First-principles data

crystal	symmetry	experimental value	functional	volume [Å³ per atom]
triclinic PbF3	P1	-	r²SCAN+rVV10	13.7
V2O5	P21/m	V2O5 (Pmmn): volume 12.91 Å³/atom (diffraction)	r²SCAN+rVV10	12.2
orthorhombic BeHF	Cmce	-	r²SCAN+rVV10	10.3
Co2FeSb3O12	I41md	-	r²SCAN+U	10.9